{"compound": "Li2RhPb", "space_group": "F-43m", "method": "r2SCAN", "cell volume per atom [A^3/atom]": 16.1}
{"compound": "H2MgO4V", "space_group": "P21212, No. 18", "method": "r2SCAN+D3", "cell volume per atom [A^3/atom]": 8.0}
{"compound": "Br3ClO3S2", "space_group": "P-1, No. 2", "method": "r2SCAN+D4", "cell volume per atom [A^3/atom]": 24.5}
{"compound": "Fe3Pd", "space_group": "P4/mbm, No. 127", "method": "r2SCAN", "cell volume per atom [A^3/atom]": 13.0, "measured": "Fe3Pd (Pm-3m): volume 13.91 Å³/atom (diffraction)"}
{"compound": "Cd2InZr4", "space_group": "Cmmm, No. 65", "method": "r2SCAN", "cell volume per atom [A^3/atom]": 21.8}
{"compound": "I4O10", "space_group": "P-1, No. 2", "method": "r2SCAN+D4", "cell volume per atom [A^3/atom]": 17.0}
{"compound": "GeNa2P2S6", "space_group": "P312, No. 149", "method": "r2SCAN+rVV10", "cell volume per atom [A^3/atom]": 22.3}
{"compound": "BaBi2PbSr4", "space_group": "I-4m2, No. 119", "method": "r2SCAN", "cell volume per atom [A^3/atom]": 49.3}
{"compound": "BiFeK2O6", "space_group": "Fm-3m, No. 225", "method": "r2SCAN", "cell volume per atom [A^3/atom]": 12.7}
{"compound": "Ag7F15Zr", "space_group": "Cm, No. 8", "method": "HSE06", "cell volume per atom [A^3/atom]": 15.5}
{"compound": "Li2PPd", "space_group": "P63/mmc, No. 194", "method": "r2SCAN", "cell volume per atom [A^3/atom]": 14.3}
{"compound": "FeNa2S2", "space_group": "Ibam, No. 72", "method": "r2SCAN", "cell volume per atom [A^3/atom]": 20.3}
{"compound": "ILaO", "space_group": "P4/nmm, No. 129", "method": "r2SCAN+rVV10", "cell volume per atom [A^3/atom]": 26.3, "measured": "volume 26.12 Å³/atom (diffraction)"}
{"compound": "Cs2Pt3S4", "space_group": "Fmmm, No. 69", "method": "r2SCAN", "cell volume per atom [A^3/atom]": 27.4, "measured": "volume 26.22 Å³/atom (diffraction)"}
{"compound": "NaO4V2", "space_group": "C2/m, No. 12", "method": "PBE", "cell volume per atom [A^3/atom]": 11.7, "measured": "NaO4V2 (C2/c): volume 11.58 Å³/atom (293 K, diffraction)"}
{"compound": "F2OTh", "space_group": "P63/mmc, No. 194", "method": "PBE", "cell volume per atom [A^3/atom]": 13.2}